At the HSE06@PBE level, SrGaSiH (P3m1) (on the lattice of BaGaSiH) shows a theoretical lowest direct band-gap energy E_dir of 1.518 eV. At the DFT-PBEsol level, CdZn2S3 (P3m1) shows a theoretical lowest direct band-gap energy E_dir of 1.408 eV. According to HSE06@PBE, rock-salt sodium fluoride (Fm-3m) (-0.5% biaxial strain in the (001) plane) has a theoretical lowest direct band-gap energy E_dir of 8.486 eV. Experiment gives unstrained NaF (Fm-3m) a band gap of 11.5 eV. According to GLLB-SC, Ga3AlN4 (P3m1) has a theoretical lowest direct band-gap energy E_dir of 3.817 eV. Experiment gives Ga3AlN4 (alloy, P63mc) a band gap of 3.95 eV (film, 106 nm, 300 K, spectroscopic ellipsometry).